intermetallic Ru₂CoNi (space group P2/m) by WC → energy of formation 0.4 eV/atom
Mo6TlS8 (space group R-3) by vdW-DF-cx → energy of formation -0.8 eV/atom
BiMnPtO5 (space group P-1) by PBE+U → energy of formation -1.3 eV/atom
NbAs (space group I41md) by DFT-LDA → energy of formation -0.8 eV/atom
CSi₅ (space group P3m1) by PET-OMat-S (machine-learned potential) → energy of formation 0.3 eV/atom
spinel cadmium aluminate by r2SCAN meta-GGA (remark: doubtful: it includes the strain energy of another functional's geometry) → energy of formation -2.7 eV/atom; vs measured: formation enthalpy = -1917 kJ/mol (298 K, Kubaschewski's thermochemical tables)
intermetallic Fe₂MnPt₃Ni₂ (space group Cmmm) by DFT (PBEsol) → energy of formation -0.1 eV/atom
tantalum niobium nitride (Ta₂NbN₃) (space group P6̄2c) by DFT (PBEsol) → energy of formation -1.3 eV/atom
ordered Sn₀.₅Si₀.₅O₂ (space group P2₁) by r2SCAN meta-GGA (remark: doubtful: it includes the strain energy of another functional's geometry) → energy of formation -2.2 eV/atom
ordered PbSe₀.₂Te₀.₈ (space group I4/mmm) by DFT (PBEsol) → energy of formation -0.4 eV/atom
MgSnS3 (space group P1) by AM05 → energy of formation -0.6 eV/atom
NbMoSe4, sheet by r2SCAN meta-GGA (remark: doubtful: it includes the strain energy of another functional's geometry) → energy of formation -0.8 eV/atom
tantalum tungsten sulfide (TaWS₄), two-dimensional structure by DFT (PBEsol) → energy of formation -1.0 eV/atom
lead hafnium zirconium oxide (Pb₃HfZr₂O₉) (space group Cmmm) by DFT (PBEsol) → energy of formation -2.5 eV/atom
ordered HgSe₀.₂Te₀.₈ (space group R3m) by DFT-LDA → energy of formation -0.1 eV/atom
AlBN₂ (space group P6̄m2) by r2SCAN+rVV10 (remark: doubtful: it includes the strain energy of another functional's geometry) → energy of formation -0.6 eV/atom
Sc₃Zr₂N₃O₄ (space group Immm) by DFT-LDA (remark: doubtful: it includes the strain energy of another functional's geometry) → energy of formation -2.6 eV/atom
calcium zinc oxide (CaZnO₂) (space group C2/m) by DFT-LDA → energy of formation -2.4 eV/atom
Cu₂HgSiTe₄ (space group Aem2) by r2SCAN meta-GGA → energy of formation -0.1 eV/atom
barium calcium copper silicide (BaCaCu₂Si₂) (space group Pmm2) by PET-MAD-S 1.6 (machine-learned potential) → energy of formation -0.3 eV/atom
lead zirconium titanium oxide (Pb₃ZrTi₂O₉) (space group Cmmm) by r2SCAN meta-GGA → energy of formation -2.6 eV/atom
lead titanium tin oxide (Pb₂TiSnO₆) (space group Pmm2) by TPSS (remark: doubtful: it includes the strain energy of another functional's geometry) → energy of formation -1.9 eV/atom
copper zinc oxide (CuZn₅O₆) (space group P3m1) by WC (remark: doubtful: it includes the strain energy of another functional's geometry) → energy of formation -1.3 eV/atom
intermetallic AlCu (space group Pm3̄m) by DFT (PBEsol) → energy of formation -0.2 eV/atom; vs measured: AlCu (η2, C2/m): formation enthalpy = -39.9 kJ/mol, or -0.207 eV/atom
intermetallic Mo₃Ag (space group P2/m) by DFT-LDA → energy of formation 0.4 eV/atom
ScGaAl2O6 (space group R3) by MACE-MPA-0 (machine-learned potential) → energy of formation -3.0 eV/atom
B₄AlNP₄ (space group R3m) by PET-OMat-S (machine-learned potential) → energy of formation -0.6 eV/atom
zirconium tantalum silicide (ZrTaSi₂) (space group Pmc2₁) by PBE+rVV10L (remark: doubtful: it includes the strain energy of another functional's geometry) → energy of formation -0.7 eV/atom
lead zirconium niobium oxide (Pb₃ZrNb₂O₉) (space group Cmmm) by SevenNet-0 (machine-learned potential) → energy of formation -2.1 eV/atom
scandium tantalum chloride (ScTaCl₈) (space group P2) by r2SCAN+rVV10 (remark: doubtful: it includes the strain energy of another functional's geometry) → energy of formation -1.9 eV/atom
ordered Sn₀.₁₂₅Si₀.₈₇₅C (space group Cm) by DFT (PBEsol) → energy of formation -0.1 eV/atom
Hf₂PtS₄Se₂ (space group P3̄m1) by rev-vdW-DF2 → energy of formation -1.2 eV/atom